DFT results

At the HSE06, as a correction to r2SCAN+rVV10 level, a (001)-oriented InNHF surface (space group P2₁) (remark: about 1.4 eV more on a face of like energy; a learned potential puts a cut that couldn't be used 0.27 J/m² lower) shows an ionisation energy by HSE06 of 5.86 eV and an electron affinity by HSE06 at the most stable face of 3.38 eV.

At the r2SCAN level, Sr₂TiSiO₆ (space group Fm3̄m) shows a formation energy of -3.28 eV per atom.

At the r2SCAN+U level, manganese oxide (Mn₅O₈) (space group P6₃mc) (remark: the magnetic order is undecided) shows a largest atomic moment of 3.91 μB, a magnetisation of 1.58 T and a lead of parallel spins over the best other order of 1 meV per magnetic atom. Measurements on Mn5O8 (C2/m) find an ordered moment of 3.8 μB (for Mn, 9 K, neutron powder diffraction).

At the r2SCAN+U level, zinc vanadium oxide (ZnV₇O₁₇) (space group C2) (remark: the magnetic order is undecided) shows a magnetic moment of 0.12 μB per atom.

According to HSE06, thallium gold sulfide (TlAuS₂) (space group Pnnm) has a formation energy of -0.18 eV per atom.

According to r2SCAN, rubidium scandium oxide (RbSc₁₀O₃) (space group R3m) (remark: the magnetic order is undecided) has a magnetic moment of 0.20 μB per atom.

According to r2SCAN+U, FeAsO₄·H₂O (space group C2/c) has a density of 3.74 g/cm³ and an energy above competing phases of 1 meV/atom.

At the HSE06 level, NiGeO₃ (space group R3̄) shows a largest atomic moment of 1.71 μB, a magnetisation of 0.00 T and a lead of parallel spins over the best other order of -2 meV per magnetic atom.

At the r2SCAN level, Ca4MgO5 (space group R-3m) shows a formation energy of -3.13 eV per atom.

According to r2SCAN, a neutral gallium monovacancy in lanthanum gallium vanadium oxide (La₃Ga₃V₂O₁₂) (space group Ia3̄d) (Ga-rich chemical potentials) has a formation energy of 1.71 eV.

According to RPBE, a (101)-oriented silver arsenide surface (space group Pmmn) (slab: large) has an adsorption energy of S by RPBE of 0.31 eV.

According to r2SCAN, mercury cadmium beryllium selenide (HgCdBe₃Se₅) (space group C222₁) has an electronic permittivity by r2SCAN of 6.69.

According to r2SCAN+rVV10, GdAg₁₄Cd₆GaSn₆Te₁₄Se₁₄ (space group C2) has a shear modulus of 12 GPa and a Young's modulus of 34 GPa.

At the r2SCANh level, NaMg7Zn15GaN16 (space group P3m1) shows a magnetic moment of 0.00 μB per atom.

According to r2SCAN+rVV10, PoO(TeO₃) (space group P2₁2₁2₁) has a calculated band gap of 2.54 eV.

According to r2SCAN, intermetallic Zr₄Mn₃Fe₃Pd₂ (space group P6̄m2) has a density of 7.68 g/cm³, an energy above competing phases of 71 meV/atom, a cohesive energy of 4.82 eV/atom and a states at Fermi level of 0.71 per eV per atom.